{"compound": "LiFe3O2F6", "space_group": "P21/c", "method": "r2SCAN meta-GGA", "net magnetic moment μ [μB/atom]": 0.00}
{"compound": "Na4Au2SbAs", "space_group": "Amm2", "method": "DFT (PBEsol)", "remark": "doubtful", "electron band mass [m₀]": 0.13}
{"compound": "lithium orthotantalate (Li3TaO4)", "space_group": "Pmn21", "method": "r2SCAN meta-GGA", "longest Li bond length in the first coordination shell [Å]": 2.056}
{"compound": "SnO2", "space_group": "P6222", "method": "DFT (PBE)", "calculated band gap Eg [eV]": 1.84, "observed": "SnO2 (rutile, P42/mnm): band gap = 3.8 eV (powder, UV-vis-NIR diffuse reflectance)"}
{"compound": "Sn2GeMgO4", "system": "nanosheet, +1.6% uniaxial strain along a shortest lattice vector, other dimensions held", "method": "PET-OMAD-S (machine-learned potential)", "energy relative to the unstrained structure [meV atom⁻¹]": 1.565, "uniaxial stress (tension positive) [N/m]": 0.871}
{"compound": "HfZrN2", "space_group": "P4/nmm", "system": "-3.6% biaxial strain in the (110) plane, other dimensions held", "method": "DFT (PBE)", "calculated band gap Eg [eV]": 0.00}
{"compound": "SrBaMg4Sb4", "space_group": "P2/m", "method": "PET-OMat-S (machine-learned potential)", "isotropic shear modulus μ (Hill approximation) [GPa]": 23.83, "aggregate Young's modulus Y (VRH) [GPa]": 58.86, "Poisson's ratio νH in the Hill approximation": 0.235, "aggregate compressional wave velocity VP [km s⁻¹]": 4.049, "polycrystalline shear wave velocity [km s⁻¹]": 2.383, "θD from the mean sound velocity [K]": 247.6}
{"compound": "Ga3AlN4", "space_group": "P3m1", "system": "+1% biaxial strain in the (0001) plane", "method": "r2SCAN meta-GGA", "remark": "without LO-TO splitting", "maximum zone-center phonon frequency (no LO-TO splitting) [cm⁻¹]": 771}
{"compound": "HfMoN2", "space_group": "P-6m2", "method": "DFT (PBE)", "unit-cell parameter a [Å]": 2.958, "lattice parameter c [Å]": 5.829, "calculated density [g cm⁻³]": 11.37, "mean nearest-neighbour distance [Å]": 2.209}
{"compound": "Ga4As3P", "space_group": "P-43m", "method": "DFT (PBE)", "calculated minimum direct band gap [eV]": 0.488, "observed": "Ga4As3P (alloy, F-43m): band gap = 1.72 eV (film, photoluminescence)"}
{"compound": "In2GaAlO6", "space_group": "R3", "method": "MACE-MPA-0 (machine-learned potential)", "remark": "without LO-TO splitting", "maximum zone-center phonon frequency (no LO-TO splitting) [cm⁻¹]": 629}
{"compound": "AuTlAsCl", "space_group": "P3m1", "system": "at 3 GPa", "method": "DFT-LDA", "density of states N(E) averaged over approximately EF ± 0.2 eV [states/eV per atom]": 0.644}
{"compound": "HfTiN2", "space_group": "Pmmn", "system": "+3% biaxial strain in the (001) plane", "method": "PET-OMat-S (machine-learned potential)", "volume [Å^3/atom]": 11.2}
{"compound": "InAlAsSb", "space_group": "Pmm2", "method": "MACE-MPA-0 (machine-learned potential)", "volume [Å^3/atom]": 29.4}
{"compound": "CuInF4", "space_group": "C2/m", "method": "PET-OMat-S+D3(BJ) (machine-learned potential)", "lowest zone-center optical phonon frequency (negative if imaginary) [cm⁻¹]": -42.75}
{"compound": "AgCoO2", "space_group": "P4/mmm", "method": "MACE-MPA-0 (machine-learned potential)", "remark": "not the ground state; doubtful: it relaxed to a cell whose proportions differ from the given one's by over 8%", "isotropic shear modulus μ (Hill approximation) [GPa]": 40.31, "aggregate Young's modulus Y (VRH) [GPa]": 111.8, "relative total energy (R-3m phase taken as zero) [meV atom⁻¹]": 218.4, "Poisson's ratio νH in the Hill approximation": 0.386, "aggregate compressional wave velocity VP [km s⁻¹]": 5.447, "polycrystalline shear wave velocity [km s⁻¹]": 2.346}